Computed values

Formula & Space group & experiment & Method & Result \\
\hline
Ti$_{4}$FeS$_{8}$ & F$\bar{4}$3m, no. 216 & - & WC & magnetization M 0.20 μ_B/atom \\
rutile-type NiF$_{2}$ & - & volume 11.11 Å³/atom (diffraction) & PET-OMat-S (machine-learned potential) & V/N 11.5 Å³/atom \\